{"formula": "Pb3Ge2Sn", "sg": "P3m1", "xc": "revPBE+SOC", "E_form [eV per atom]": 0.2}
{"formula": "Ta3V3N4", "sg": "P4mm", "xc": "PET-OMat-S (machine-learned potential)", "E_form [eV per atom]": -0.9}
{"formula": "FeCoB2", "sg": "P21/m", "xc": "PBEsol", "E_form [eV per atom]": -0.4}
{"formula": "B20 MnSi", "sg": "P213", "xc": "MACE-MPA-0 (machine-learned potential)", "E_form [eV per atom]": -0.5, "experiment": "formation enthalpy = -58.62 kJ/mol"}
{"formula": "NbMnN", "sg": "I41md", "xc": "PET-OMat-S (machine-learned potential)", "remark": "doubtful: it relaxed to a cell whose proportions differ from the given one's by over 8%", "E_form [eV per atom]": -0.4}
{"formula": "Fe2OS", "sg": "R3m", "xc": "PBEsol", "remark": "doubtful: it includes the strain energy of another functional's geometry", "E_form [eV per atom]": -0.5}
{"formula": "MnTa2O6", "sg": "P42/mnm", "xc": "PBE+U", "E_form [eV per atom]": -3.1}
{"formula": "TaWSe4", "sg": "P-6m2", "xc": "r2SCAN+rVV10", "E_form [eV per atom]": -0.7}
{"formula": "L10 MnGa", "sg": "P4/mmm", "xc": "SevenNet-0 (machine-learned potential)", "E_form [eV per atom]": -0.2}
{"formula": "EuCo9P4", "sg": "I4/mcm", "xc": "PBE+U", "E_form [eV per atom]": -0.4}
{"formula": "ordered In0.8Al0.2As", "sg": "I-4", "xc": "LDA", "remark": "doubtful: it includes the strain energy of another functional's geometry", "E_form [eV per atom]": -0.2}
{"formula": "LaCa", "sg": "P4/mmm", "xc": "PBEsol", "E_form [eV per atom]": 0.1}
{"formula": "TaRhIrCo", "sg": "Pmmm", "xc": "PET-OMat-S (machine-learned potential)", "E_form [eV per atom]": -0.5}
{"formula": "CuSe", "sg": "F-43m", "xc": "PBE+D3(BJ)", "E_form [eV per atom]": 0.0, "experiment": "CuSe (P63/mmc): formation enthalpy = -39.6 kJ/mol, or -0.205 eV per atom (at 298 K, by calorimetry)"}
{"formula": "GeSi2C3", "sg": "P3m1", "xc": "PET-OMAD-S (machine-learned potential)", "remark": "doubtful: it includes the strain energy of another functional's geometry", "E_form [eV per atom]": 0.5}
{"formula": "AlN", "sg": "P63/mmc", "case": "initial structure: NiAs type", "xc": "rSCAN", "E_form [eV per atom]": -1.3, "experiment": "AlN (hexagonal, P63mc): formation enthalpy = -1.65 eV/atom (298.15 K)"}
{"formula": "LiNbO3-type MnTiO3", "xc": "r2SCAN", "remark": "not the ground state; doubtful: it includes the strain energy of another functional's geometry", "E_form [eV per atom]": -2.8, "experiment": "MnTiO3 (pyrophanite, R-3): formation enthalpy = -1358.6 kJ/mol (298.15 K)"}
{"formula": "Cd2STe", "sg": "P3m1", "case": "P3m1 order with 38% unlike pairs", "xc": "PBEsol", "E_form [eV per atom]": -0.4}
{"formula": "TiMoSe2Te2", "sg": "P-6m2", "xc": "PBE+D3(BJ)", "E_form [eV per atom]": -0.6}
{"formula": "BaMnSn2", "sg": "I4/mmm", "xc": "PET-OMat-S (machine-learned potential)", "E_form [eV per atom]": -0.2}
{"formula": "TiNbS4", "sg": "R-3m", "xc": "PBE", "remark": "doubtful: it includes the strain energy of another functional's geometry", "E_form [eV per atom]": -0.8}
{"formula": "SrSnNCl", "sg": "R3m", "xc": "PBE+D3(BJ)", "E_form [eV per atom]": -1.0}
{"formula": "GaB3N2As2", "sg": "Amm2", "xc": "PET-OMat-S (machine-learned potential)", "E_form [eV per atom]": 0.2}
{"formula": "PbCdSeTe", "sg": "R3m", "xc": "LDA", "E_form [eV per atom]": -0.4}